Simulation summary

When monoclinic In2Ga4Te5Se [Cm, no. 8] (biaxially strained by +3% in the (010) plane) is calculated with r2SCAN0, the calculated direct band gap is 2.393 eV.
When tetragonal AuAlTeSe [P4mm, no. 99] is calculated with SevenNet-l3i5 (machine-learned potential) (remark: without LO-TO splitting), the highest-frequency Γ mode without LO–TO splitting is 314 cm-1.
When monoclinic NbWRu2Ni4Si10 [C2, no. 5] is calculated with DFT-r2SCAN, the cell volume per atom is 14 A^3/atom.
We ran MACE-MPA-0 (machine-learned potential) on tetragonal Na3NbO8 [I-42m, no. 121] and found that its cell volume per atom is 14 A^3/atom.
When InSiTe3 [P-31m] is calculated with HSE06+D3, the cell volume per atom is 31 A^3/atom.
When monoclinic Ag2NiPbO4 [P2/m, no. 10] is calculated with DFT-HSE06 (remark: not the ground state; doubtful), the calculated E_gap is 0.9 eV.
When tetragonal Sc5Co4Pb [P4/mmm, no. 123] is calculated with DFT-PBEsol, the density of states N(E) averaged over approximately E_F ± 0.2 eV is 0.508 states/eV per atom, the spin polarisation near the Fermi level is 7.94 %, the G_Hill is 40.84 GPa, the modulus of elasticity (Hill average) is 107.2 GPa, the second-order elastic constant C11 is 189.1 GPa and the second-order elastic constant C12 is 64.03 GPa.
When tetragonal VW7 [P4/mmm, no. 123] is calculated with DFT-PBEsol, the B_0 is 310 GPa.
We ran rev-vdW-DF2 on Pt2S3 [R-3m] and found that its cell volume per atom is 18 A^3/atom.
We ran MGGAC on monoclinic BClBrI [P2_1/m, no. 11] (biaxially strained by +1% in the (010) plane, cell otherwise fixed) and found that its calculated E_gap is 4.4 eV.
We ran DFT-r2SCAN on Ir2Co5Ni3 [P3m1] and found that its calculated E_gap is 0.0 eV.
When antiperovskite Li3SeH (biaxially strained by +0.5% in the (111) plane) is calculated with DFT-PBEsol, the cell volume per atom is 12 A^3/atom.
We ran PET-OMat-S (machine-learned potential) on Mg4SSe2Te [I-42m] and found that its B_0 is 46 GPa.
We ran DFT-r2SCAN on monoclinic CoNi3Au2Sn8 [Pm, no. 6] (with the lattice vectors of CoPd3Au2Sn8) and found that its density of states N(E) averaged over approximately E_F ± 0.4 eV is 0.420 states/eV per atom.
We ran vdW-DF2 on rhombohedral CdHg2ZnTe4 [R3m, no. 160] (remark: without LO-TO splitting) and found that its highest-frequency Γ mode without LO–TO splitting is 151 cm-1.
When Eu3Pt2Al7 [R-3m] is calculated with PBE+U, the cell length a is 5.735 angstrom and the lattice constant c is 26.37 angstrom.
When CrCo2 [Cmcm] (-2% biaxial strain in the (001) plane) is calculated with MEAM (force field), the strain energy E_s is 7.205 meV per atom and the average in-plane normal stress (+ tensile, − compressive) is -5.336 GPa.
We ran DFT-PBEsol on orthorhombic SrV10O15 [Cmce, no. 64] (uniaxial [010] strain of +1%) (remark: without LO-TO splitting) and found that its highest-frequency Γ mode without LO–TO splitting is 727 cm-1.
We ran DFT-PBEsol on MnHgTe2 [R-3m] (spins parallel) and found that its cell length a is 3.810 angstrom, its lattice constant c is 23.61 angstrom, its theoretical density is 8.574 g cm⁻³ and its average nearest-neighbor distance is 2.820 angstrom.
When rhombohedral Pt5Ni3 [R-3m, no. 166] is calculated with DFT-r2SCAN, the spin polarisation near the Fermi level is -39.48 % and the maximum spin magnetic moment on a single atom is 1.033 μB.
When orthorhombic ordered Sn0.4Ge0.6Se [Immm, no. 71] is calculated with DFT-r2SCAN, the maximum first-shell Ge–neighbour separation r_max is 2.899 angstrom.
When AgGaS2 [P-4m2] (on the lattice of AgGaSe2) is calculated with vdW-DF-cx, the B_0 is 29 GPa. Experimentally, AgGaS2 (I-42d) has a bulk modulus of 60 GPa (give or take 8, by high-pressure x-ray diffraction).
We ran DFT-PBEsol on orthorhombic CdTiN2 [Pna2_1, no. 33] (with the lattice vectors of ZnTiN2) (remark: doubtful: two programs disagree under PBEsol) and found that its electron effective mass m* is 1.10 m_0.
When tetragonal Ag12Bi3Sn [P4/mmm, no. 123] is calculated with PET-OMat-S (machine-learned potential), the lowest optical phonon frequency at Γ (imaginary shown as negative) is 25.89 cm-1.